TaIrCo2 [No. 123] was studied in PBE, where its D(E) averaged from about 0.2 eV below to about 0.2 eV above E_F equals 0.819 states/eV per atom, its Fermi velocity averaged over the Fermi surface equals 2.990 10⁵ m/s, its Hill-averaged shear modulus G_H equals 153.1 GPa, its Young's modulus (Voigt–Reuss–Hill average) equals 386.4 GPa, its C11 equals 423.4 GPa and its C12 equals 231.0 GPa. AlSb [R-3m] (at 4 GPa) was studied in r2SCAN, where its D(E) averaged from about 0.2 eV below to about 0.2 eV above E_F equals 0.477 states/eV per atom and its Fermi velocity averaged over the Fermi surface equals 14.90 10⁵ m/s. InGaPSb [No. 156] ((0001) biaxial strain, ε_∥ = +2%, ε_⊥ = 0) was studied in PBE, where its D(E) averaged from about 0.2 eV below to about 0.2 eV above E_F equals 0.150 states/eV per atom, its strain energy E_s equals 7.282 meV/atom, its direction-averaged in-plane stress σ_ip (positive for tension) equals 1.949 GPa and its Fermi velocity averaged over the Fermi surface equals 3.065 10⁵ m/s. MgLu2In [Fm-3m] was studied in vdW-DF-cx, where its D(E) averaged from about 0.2 eV below to about 0.2 eV above E_F equals 0.680 states/eV per atom and its Fermi velocity averaged over the Fermi surface equals 3.622 10⁵ m/s. Hf4N3 [No. 139] (-1% (001) biaxial strain) was studied in PBEsol, where its D(E) averaged from about 0.2 eV below to about 0.2 eV above E_F equals 0.417 states/eV per atom, its strain energy E_s equals 4.276 meV/atom and its direction-averaged in-plane stress σ_ip (positive for tension) equals -5.427 GPa. K2Br3 [No. 167] was studied in PBE, where its D(E) averaged from about 0.2 eV below to about 0.2 eV above E_F equals 1.046 states/eV per atom. Li2Ca4ZnCd [No. 166] (+3% (0001) biaxial strain) was studied in PBEsol, where its D(E) averaged from about 0.2 eV below to about 0.2 eV above E_F equals 0.962 states/eV per atom, its strain energy E_s equals 7.070 meV/atom and its direction-averaged in-plane stress σ_ip (positive for tension) equals 1.468 GPa. Ru7Rh3 [No. 156] ((10-10) biaxial strain, ε_∥ = +3%, ε_⊥ = 0) was studied in PBE, where its D(E) averaged from about 0.2 eV below to about 0.2 eV above E_F equals 1.074 states/eV per atom. Within PBEsol, CaCeFe2O6 [No. 155] (P = 2 GPa) is found to have a D(E) averaged from about 0.2 eV below to about 0.2 eV above E_F of 0.836 states/eV per atom, a spin polarization near E_F of -67.88 % and a maximum local spin moment of 2.471 Bohr magnetons. Within PBEsol, CoCuAl4 [P4/mmm] (on the lattice of IrCuAl4) is found to have a D(E) averaged from about 0.2 eV below to about 0.2 eV above E_F of 0.534 states/eV per atom. Within AM05, BaSrCrBiSe6 [No. 216] is found to have a D(E) averaged from about 0.2 eV below to about 0.2 eV above E_F of 0.881 states/eV per atom, a spin polarization near E_F of 47.98 % and a maximum local spin moment of 2.380 Bohr magnetons. Sn2S2SeTe [No. 156] (-0.75% (0001) biaxial strain) was studied in LDA, where its D(E) averaged from about 0.2 eV below to about 0.2 eV above E_F equals 0.227 states/eV per atom, its strain energy E_s equals 1.035 meV/atom and its direction-averaged in-plane stress σ_ip (positive for tension) equals -0.895 GPa. Experimentally, unstrained Co (P63/mmc) has an ordered moment of 1.71 μB (powder, for Co). Within WC, hcp Co (-0.8% (0001) biaxial strain) is found to have a D(E) averaged from about 0.2 eV below to about 0.2 eV above E_F of 0.830 states/eV per atom, a spin polarization near E_F of -63.34 % and a maximum local spin moment of 1.587 Bohr magnetons. Be4ReGa [No. 216] (+2% uniaxial deformation along [111]) was studied in vdW-DF, where its D(E) averaged from about 0.2 eV below to about 0.2 eV above E_F equals 0.526 states/eV per atom. Within PBE, Li2PdIn [No. 216] is found to have a D(E) averaged from about 0.2 eV below to about 0.2 eV above E_F of 0.378 states/eV per atom and a Fermi velocity averaged over the Fermi surface of 8.754 10⁵ m/s. Within vdW-DF, TiNbO4 [No. 119] (-1.2% (001) biaxial strain) is found to have a D(E) averaged from about 0.2 eV below to about 0.2 eV above E_F of 0.602 states/eV per atom, a spin polarization near E_F of 76.70 %, a maximum local spin moment of 0.472 Bohr magnetons, a strain energy E_s of 2.661 meV/atom and a direction-averaged in-plane stress σ_ip (positive for tension) of -2.542 GPa.